Computed values

RuGeS (Pmn2$_1$, orthorhombic), Sn substituting for Ge ($\mathrm{Sn_{Ge}}$), 1/8 substitution; HSE06@PBE; calculated widest gap near the Fermi level 1.180 eV; calculated gap between filled and empty levels 1.180 eV
ordered Al$_{0.25}$In$_{0.75}$P (P$\bar{4}$3m, cubic), neutral P self-interstitial ($\mathrm{P_{i}}$), 32-site supercell; LDA; net spin moment of the cell 0.926 μB; largest spin moment on one atom 0.191 μB
hexagonal WO3 (P6/mmm), (11-20) surface, 8.6 Å film; BLYP; ionization energy 6.6 eV
L10 CuNi (P4/mmm), (110) surface, 15.7 Å film; GGA-PBEsol; mean distance to the nearest neighbour 2.447 Å; distance between the film's outermost nuclei 13.94 Å; shortest distance between two atoms 2.404 Å
hexagonal close-packed Zr, (10$\bar{1}$1)-oriented surface, 4.9 Å thin film; r²SCAN (remark: doubtful: the cells may differ in a second way, such as a distortion that only some of them made, so their differences needn't come from the stated change); density of states within about 0.2 eV of the Fermi level 1.202 states/eV per atom
AlGaInAs$_3$ (Cm, monoclinic), Sn substituting for Ga ($\mathrm{Sn_{Ga}}$) (site 2 of 2), 1/6 substitution; LDA; substitution energy 1.2 eV
rock-salt BaS (Fm$\bar{3}$m, cubic), (110)-oriented surface, 11.2 Å thin film; GGA-PBE; surface energy 0.7 J/m2
MoGeSi (I4mm, tetragonal); PET-OMAD-S (machine-learned potential); lowest optical phonon at the zone centre (negative if imaginary) 200.2 cm⁻¹
ordered GaAs$_{0.5}$P$_{0.5}$ (Cm, monoclinic), (010)-oriented surface, 5.9 Å thin film; PET-OMAD-S (machine-learned potential); surface energy 0.7 J/m2
Sb$_2$S$_3$, two-dimensional structure; AM05; electron affinity 4.6 eV
ordered W$_{0.5}$Mo$_{0.5}$SSe (P3m1, trigonal), (0001) biaxial strain, ε$_∥$ = +1.5%; PBE+D3(BJ); lattice constant a 3.261 Å; lattice constant c 12.36 Å
4H-SiC, N substituting for C ($\mathrm{N_{C}}$) (site 1 of 2), doped with 25% nitrogen and biaxially strained by -1.5% in the (0001) plane; GGA-PBE; calculated widest gap near the Fermi level 1.566 eV; calculated gap between filled and empty levels 0.000 eV; vs experimental value: undoped SiC (4H, P63mc): band gap 3.26 eV (300 K)
beta-Sn (I4$_1$/amd, tetragonal), (110)-oriented surface, 6.2 Å thin film; RPBE; density of states within about 0.2 eV of the Fermi level 0.954 states/eV per atom
Ga$_3$PAs$_2$ (Imm2, orthorhombic), (100)-oriented surface, 4.0 Å thin film; PBE+D3 (remark: doubtful: it includes the strain energy of another functional's geometry); surface energy 0.7 J/m2
FeCoNi2 (Pmmm), (110) surface, 6.0 Å film; PW91; net magnetic moment 1.5 μB/atom
monoclinic HfO$_2$, (010)-oriented surface, 10.4 Å thin film; GGA-PBE; mean distance to the nearest neighbour 2.032 Å; distance between the film's outermost nuclei 9.367 Å; shortest distance between two atoms 1.917 Å
orthorhombic NiSi (Pnma, orthorhombic), (100)-oriented surface, 10.2 Å thin film; GGA-PBE; work function 4.6 eV; vs experimental value: NiSi (Pnma): work function 4.82 eV
BiSeCl (Pnma), (001) surface, 15.6 Å film; HSE06@PBE; electron affinity 4.2 eV
ordered Hf$_{0.5}$Zr$_{0.5}$ (P$\bar{6}$m2, hexagonal); PET-OMat-S (machine-learned potential); formation energy 0.0 eV/atom
ordered TaAs$_{0.5}$P$_{0.5}$ (Imm2, orthorhombic); GGA-PBEsol; density of states within about 0.4 eV of the Fermi level 0.192 states/eV per atom
NiLaSi (I4$_1$md, tetragonal), with -1.5% equibiaxial strain parallel to (001) in the ordered crystal's frame; GGA-PBEsol; density of states within about 0.4 eV of the Fermi level 0.790 states/eV per atom
Bi$_2$Sn$_2$Ni$_3$ (C2/m, monoclinic), (001)-oriented surface, 15.6 Å thin film; GGA-PBEsol; density of states within about 0.2 eV of the Fermi level 0.518 states/eV per atom
WRb$_2$Cl$_6$ (Fm$\bar{3}$m, cubic); GGA-PBE; lattice constant a 10.20 Å; vs experimental value: a = 9.957 Å (293 K, diffraction)
GaCuPCl (I2$_1$2$_1$2$_1$, orthorhombic); SevenNet-l3i5+D3(BJ) (machine-learned potential); bulk modulus 41 GPa